First-principles data

hybrid DFT (HSE06) predicts that Mo3Al2Cu3 (P-4m2, tetragonal) has an electronic DOS in a window of about ±0.2 eV centered on the Fermi energy of 0.429 states/eV per atom.
DFT-PBEsol predicts that RbAuH2I4 (I222, orthorhombic) has an electron effective mass of 0.34 m0.
hybrid DFT (HSE06) predicts that Sr2MgCu (P4mm, tetragonal) (remark: without LO-TO splitting) has an ω_max(Γ) of 208 cm-1.
DFT (r2SCAN) gives HfCuZn2 (F-43m) an intrinsic resistivity at 300 K of 16.7 μΩ cm.
DFT (r2SCAN) gives YLuV2O8 (I-4m2, tetragonal) (remark: doubtful) a hole effective mass m_h* harmonically averaged over directions of 4.976 m0.
OFR2 predicts that Cd2SiO4 (Pbam, orthorhombic) has a calculated E_gap of 1.10 eV.
DFT (r2SCAN) predicts that GeC7 (P-43m) has a density of 4.556 g/cm³, a mean distance to the closest neighbouring atom of 1.649 Å, an a-axis lattice constant of 3.851 Å, an average distance from Ge to its 4 nearest neighbors of 1.806 Å and an average distance from C to its 4 nearest neighbors of 1.652 Å.
BEEF-vdW predicts that MgSc2Hf (Cmmm, orthorhombic) has a V/N of 23.3 Å3/atom.
r²SCAN-L predicts that fct FePt has a V/N of 14.0 Å3/atom. Measurements on it find a volume of 13.70 Å³/atom (diffraction).
r²SCAN+rVV10 gives SnPS3 (R-3, rhombohedral) a lowest optical phonon frequency at Γ (imaginary shown as negative) of 48.33 cm-1.
hybrid DFT (HSE06) predicts that La2ScCu (P4mm) has a ΔH_f of -0.05 eV/atom.
DFT-PBEsol gives Ag2TlInI4 (P2/m, monoclinic) a ΔH_f of -0.46 eV/atom.
hybrid DFT (HSE06) predicts that SrLaAg2Si2 (P-3m1, trigonal) has an electronic DOS in a window of about ±0.2 eV centered on the Fermi energy of 0.370 states/eV per atom.
DFT (r2SCAN) gives CaScGa (P4/nmm, tetragonal) a ΔH_f of -0.47 eV/atom.
DFT (LDA) gives Ti2Au2InGa3 (Fmmm, orthorhombic) (remark: doubtful: it includes the strain energy of another functional's geometry) a TiAuIn2–TiAuGa2 mixing energy (P4/mmm endmembers as reference) of 27.50 meV per atom.
HISS+SOC gives LiAgHgSiSe3Te (P1, triclinic) a calculated E_gap of 1.71 eV.
DFT-PBEsol predicts that TaNb3BC3 (Cm) has a ΔH_f of -0.25 eV/atom.
hybrid DFT (HSE06) gives Al4PAs3 (P-4m2, tetragonal) ((001)-plane biaxial strain: +3%) a calculated minimum direct energy gap of 1.830 eV.
DFT-PBEsol predicts that Rb2ZnGeTe4 (I-42m, tetragonal) has an electron effective mass of 0.31 m0.
r²SCAN+D3(BJ)-ATM gives Sc3VO4Br4 (Fmm2, orthorhombic) (P = 3 GPa) a highest spin magnetic moment among all atomic sites of 1.628 μB.
r²SCAN+D3(BJ)-ATM predicts that LaAlO3 (Imma) has a lowest optical phonon frequency at Γ (imaginary shown as negative) of 13.92 cm-1, an average ε_∞ of 4.403 and a zero-frequency electronic refractive index (directional average) of 2.098. Experiment gives LaAlO3 (R-3c) a refractive index of 2 (single crystal, at 611 nm). Experiment gives LaAlO3 (perovskite, R-3c) an electronic permittivity of 4.51 (single crystal, FTIR reflectivity with factorized TO-LO fit).
PET-OMat-S (machine-learned potential) gives Ir5Ni (P4/mmm) a ΔH_f of 0.01 eV/atom.
DFT (r2SCAN) gives HgInPTe (R3m, rhombohedral) (biaxially strained by +3% in the (10-10) plane, cell otherwise fixed) (remark: without LO-TO splitting) an ω_max(Γ) of 271 cm-1.
AFQMC gives TeSO6 (R-3, rhombohedral) a cohesive energy of 3.298 eV/atom.
r²SCAN+rVV10+SOC predicts that Ti6AlSiC4 (P-6m2, hexagonal) has a ΔH_f of -0.96 eV/atom.
DFT-PBEsol gives wurtzite BP ((11-20)-plane biaxial strain: +1.5%) (remark: without LO-TO splitting) an ω_max(Γ) of 798 cm-1. When unstrained BP (zinc blende, F-43m) is measured, the highest zone-centre phonon is 794 cm⁻¹ (300 K, Raman scattering).
GLLB-SC gives Mg2BeP2 (P3m1, trigonal) a hole effective mass m_h* harmonically averaged over directions of 0.487 m0.
mBJ gives K6O2Te (P-31m, trigonal) an electron effective mass of 0.56 m0.
OFR2 gives Cs2Au2HfSe3S (P1, triclinic) (remark: doubtful) a hole effective mass m_h* harmonically averaged over directions of 0.719 m0.
r²SCAN+rVV10 predicts that TiPtCu4 (F-43m, cubic) has a ΔH_f of -0.30 eV/atom.
DFT (r2SCAN) gives B5N2Sb2As (Cm, monoclinic) a V/N of 11.8 Å3/atom.
DFT (r2SCAN) gives Sc2GeC (R3m, rhombohedral) an electronic DOS in a window of about ±0.2 eV centered on the Fermi energy of 0.221 states/eV per atom and a Fermi velocity averaged over the Fermi surface of 7.273 10⁵ m/s.